Calculated properties

[r2SCAN] SnTa2O6 (C2/c): optical absorption threshold at 10 per micron = 3.086 eV, reflectivity at 589 nm = 19.21 %, refractive index at 589 nm = 2.561, absorption index k at 589 nm = 0.000, refractive index at 193 nm = 2.174, absorption index k at 193 nm = 1.563; vs lab value: refractive index = 2.418 (at 589 nm, middle principal value)
[LDA (VWN)] Nb6C5S (P-31m): computed energy gap = 0.00 eV
[PBEsol+DMFT] Mn1 Pt9 Y2 (I4/mmm, no. 139) (remark: not the ground state): largest local d moment surviving at long times in the paramagnet = 3.944 μ_B, largest instantaneous d-shell magnetic moment = 4.039 μ_B
[r2SCAN+rVV10] Ag1 Al1 Ca2 Te4 (I-42m, no. 121): computed Eg (direct) = 2.212 eV
[MS2] Cl1 F1 H8 N2 (F-43m, no. 216), at 7.5 GPa: computed energy gap = 6.85 eV
[EAM (force field)] Ti5Ta (P-62m), +2.4% uniaxial strain along [0001], other dimensions held: E(ε) − E(0) = 6.460 meV per atom, σ_uniaxial (tensile > 0) = 4.657 GPa
[SCAN] RaMnTeO6 (P312): lowest zone-centre optic mode frequency (negative when imaginary) = 73.41 cm-1
[PBEsol] Ba6 Hf1 O14 Sn3 (Amm2, no. 38): computed Eg (direct) = 2.772 eV
[TM] Pd1 S2 (Pnnm, no. 58), +1.2% biaxial strain in the (100) plane: computed energy gap = 0.00 eV; vs lab value: unstrained Pd1 S2 (Pbca): band gap = 0.8 eV (powder, upper end of quoted experimental range 0.7-0.8 eV)
[PBEsol] Fe2 Si2 U1 (I4/mmm, no. 139), +0.75% biaxial strain in the (001) plane: electronic DOS in a window of about ±0.2 eV centered on the Fermi energy = 0.798 states/eV per atom, spin polarisation near the Fermi level = -6.07 %, highest spin moment of any atom = 0.503 μ_B, E(ε) − E(0) = 1.956 meV per atom, mean biaxial stress (tension positive) = 2.963 GPa
[mBEEF] ordered Ta2.5Nb0.5S4 (Pm, no. 6), at 4.5 GPa: electronic DOS in a window of about ±0.4 eV centered on the Fermi energy = 0.373 states/eV per atom
[r2SCAN] Ba3Fe2PbO9 (P-3m1): computed energy gap = 0.00 eV
[PET-OMat-S+D3(BJ) (machine-learned potential)] C2As2F12N2Te4 (P21/c), at 2 GPa: V/N = 16.7 Å3/atom
[r2SCAN] Ag1 La1 O1 Se1 (P4/nmm, no. 129): computed energy gap = 1.66 eV
[PBEsol] In2Al3As3Bi2 (Imm2): electronic DOS in a window of about ±0.2 eV centered on the Fermi energy = 0.073 states/eV per atom
[PBEsol] Cd1 Pd3 (Pm-3m, no. 221), on the lattice of Pd3In: bulk modulus K = 159 GPa